First-principles data

r2SCAN predicts that BaAgO2 (No. 123) has a volume of 16.8 Å^3/atom.

r2SCAN predicts that dilute-limit Au incorporation in Zr3C (No. 166) has a dilute heat of solution of Au of -1.23 eV, an enthalpy of solution of Au at saturation of 0.33 eV and a ΔV_rel(Au) of -7.2 Å^3.

r2SCAN gives the (20-1) Sc8C2N3 surface (No. 12) a surface energy γ of 1.29 J m⁻².

a hybrid's calculation of manganese's light (HSE06 ΔSCF on r2SCAN+U's structure, scaled to measurement) gives LiCd2GaS4 (Pmn21) a Mn²⁺ photoluminescence (PL) energy of 2.174 eV.

r2SCAN gives the (311) cubic Laves phase TmIr2 surface a work function Φ of 4.13 eV.

G0W0@r2SCAN predicts that Cs2CeO3 (Cmc21) has a calculated E_g,dir − E_g (G0W0, no excitonic effects) of 0.00 eV.

r2SCAN gives the (112) LaMg6Sn2 surface (No. 123) (remark: on (112), next to La, Mg and Sn) an energy barrier for H2 dissociation from the molecularly adsorbed state (r²SCAN) of 0.52 eV, a dissociative adsorption barrier of gas-phase H2 (r2SCAN) of 0.345 eV, a r2SCAN final-state (FS) energy of H2 split into neighbouring adsorbates of -0.16 eV and a r2SCAN TS energy for H2 dissociation relative to the gas-phase molecule and clean surface of 0.35 eV.

r2SCAN+rVV10 gives a neutral Zn vacancy in MgZn3Te4 (I-42m) (Zn-rich) a ΔE_f of 2.86 eV.

LDA predicts that Cr3Si-type Nb3Si has an incompressibility of 202 GPa.

r2SCANh predicts that CaZn7Ge8Te8O48 (No. 149) has a volume of 10.9 Å^3/atom.

In the lab, KScO2 (R-3m) shows a density of 3.46 g/cm³ (α-NaFeO2 type, powder). r2SCAN predicts that KScO2 (No. 166) has a ρ of 3.53 g/cm³, an E_compound − E_competing phases of -108 meV/atom and a crystal binding energy relative to isolated atoms of 5.66 eV per atom.

HSE06+D3 predicts that SrSiTeO6 (No. 149) has a formation energy of -2.27 eV per atom.